First-principles data

MnZnTe2 (P-3m1), (10-10) surface, 10.7 Å film by MACE-MPA-0 (machine-learned potential) -> surface energy 0.21 J/m²
In<sub>2</sub>SSe<sub>2</sub>, two-dimensional (2D) nanosheet by PBEsol (remark: doubtful) -> conduction band minimum below the vacuum level 5.27 eV
α-quartz silica (P3<sub>1</sub>21), (0001) surface plane, 9.1 Å film by PBEsol -> valence band maximum below the vacuum level 8.36 eV; vs expt.: SiO2 (amorphous): ionisation energy = 9.4 eV
NiSnO2, sheet by PBEsol (remark: doubtful: it includes the strain energy of another functional's geometry) -> alloy formation energy referenced to the corresponding SnO and NiO sheets -86.11 meV per atom
In<sub>4</sub>Ga<sub>3</sub>BAl<sub>2</sub>Sb<sub>10</sub> (C2) by PET-OMat-S (machine-learned potential) -> K<sub>0</sub> 44 GPa
Cs<sub>2</sub>FI (P4/mbm), (100) surface plane, 17.4 Å film by WC -> conduction band minimum below the vacuum level 0.70 eV
YbH2 (Pnma), (001) surface, 9.8 Å film by PBEsol -> surface energy 0.96 J/m²
tungsten mononitride (WN) (P6<sub>3</sub>mc), (10-10) surface plane, 5.0 Å film by WC (remark: doubtful) -> density of electronic states g(E) within roughly 0.4 eV on either side of the Fermi level 0.796 states/eV per atom
wurtzite gallium arsenide, (11-20) surface plane, 6.0 Å film by PBEsol -> ⟨d<sub>NN</sub>⟩ 2.447 angstrom, extent of the slab's atomic coordinates along the surface normal 4.457 angstrom, smallest interatomic separation 2.426 angstrom
gallium(II) sulfide (GaS) (P-6m2) by LDA -> computed electronic band gap 1.50 eV; vs expt.: GaS (hexagonal, P63/mmc): band gap = 2.59 eV (indirect)
β-manganese pyrovanadate (C2/m), (110) surface plane, 5.1 Å film by PBE -> ⟨d<sub>NN</sub>⟩ 1.791 angstrom, extent of the slab's atomic coordinates along the surface normal 4.196 angstrom, smallest interatomic separation 1.721 angstrom
P-gold(I) bromide, two-dimensional (2D) nanosheet, 1 layer by PBE+D3(BJ) -> m<sub>e</sub>* 1.61 m₀
Bi<sub>6</sub>Te<sub>6</sub>Se<sub>2</sub>S, two-dimensional (2D) nanosheet by PBE -> computed electronic band gap 0.89 eV
niobium nitride (NbN) (I4<sub>1</sub>md) by HSE06@PBE -> computed E<sub>g</sub>^dir 1.226 eV
HfTaTe4 (P-3m1) by LDA -> density of electronic states g(E) within roughly 0.4 eV on either side of the Fermi level 0.456 states/eV per atom
CdZnSe2 (P-4m2), neutral Zn-on-Cd antisite, 32-atom cell by LDA -> computed largest energy gap near the Fermi level 0.607 eV, computed energy separation between the highest filled and lowest empty states 0.607 eV; vs expt.: undoped CdZnSe2 (alloy, F-43m): band gap = 2.1 eV (experimental value quoted from Adachi's 2009 compilation)
VNbN2 (P3m1) by PBE -> density of electronic states g(E) within roughly 0.2 eV on either side of the Fermi level 0.556 states/eV per atom, Fermi-surface average of v<sub>F</sub> 2.642 10⁵ m/s
Ga<sub>3</sub>Al<sub>3</sub>P<sub>2</sub>As<sub>3</sub>Sb (Cm) by r2SCAN -> density ρ 4.218 g/cc, ⟨d<sub>NN</sub>⟩ 2.422 angstrom, a-axis length 14.90 angstrom, lattice constant b 4.003 angstrom, c lattice constant 9.580 angstrom, lattice parameter β (conventional cell) 105.8 deg
TaLi<sub>2</sub>PO<sub>6</sub> (R3), neutral O vacancy (next to 1 P), 40-atom cell, from the pure elements by PBE (remark: doubtful: it includes the strain energy of another functional's geometry) -> defect formation energy 4.93 eV
MgSiAs2O8 (Amm2), neutral H interstitial, 24-atom cell by r2SCAN -> maximum change in position of a host atom 0.483 angstrom
CuTa<sub>2</sub>S<sub>4</sub> (P3m1), P on the S site (site 3 of 4), 1 in 16 by PBE+D3(BJ) (remark: doubtful) -> density of electronic states g(E) within roughly 0.4 eV on either side of the Fermi level 0.411 states/eV per atom
GaNbO4 (C2/m), (100) surface, 6.0 Å film by RPBE -> valence band maximum below the vacuum level 7.37 eV
AgLi (I4<sub>1</sub>/amd), (001) surface plane, 9.1 Å film by revPBE (remark: doubtful: it includes the strain energy of another functional's geometry) -> surface energy 0.56 J/m²
CdPb<sub>3</sub>Te<sub>4</sub> (R-3m) by PBEsol (remark: doubtful: the gap is so narrow that the bands may be inverted) -> m<sub>e</sub>* 0.13 m₀
Cu (Fm-3m) by MEAM (force field) -> mean atomic volume 11.8 Å^3/atom; vs expt.: volume = 11.81 Å³/atom (diffraction)
Al<sub>2</sub>NiTa (I-4m2), (100) surface plane, 7.5 Å film by LDA -> workfunction 4.31 eV
SnHf<sub>3</sub>O<sub>8</sub> (Immm), Al on the Hf site (site 1 of 2), 1 in 6 by HSEsol -> computed largest energy gap near the Fermi level 3.532 eV, computed energy separation between the highest filled and lowest empty states 0.411 eV, net μ<sub>spin</sub> per cell 0.998 μ_B, maximum local spin moment 0.253 μ_B
ZrHf<sub>3</sub>C<sub>2</sub>Si<sub>2</sub> (Pm) by r2SCAN -> density of electronic states g(E) within roughly 0.4 eV on either side of the Fermi level 0.256 states/eV per atom
Ta<sub>3</sub>B<sub>2</sub>, (100) surface slab, about 9 Å thick, with Nb for the outermost Ta by PBEsol -> workfunction 4.01 eV
silicon phosphide (SiP), two-dimensional (2D) nanosheet by revTPSS -> computed electronic band gap 1.89 eV
Ti<sub>2</sub>CN (P4/mmm), (110) surface plane, 8.5 Å film by PBEsol -> surface energy 1.63 J/m²
tantalum nitride (TaN), (10-10) surface slab, about 8 Å thick, with W for the outermost Ta by PBEsol -> ⟨d<sub>NN</sub>⟩ 2.060 angstrom, out-of-plane distance between the outermost atoms 5.506 angstrom, d<sub>NN</sub> between a substituted site and the rest of the film 2.035 angstrom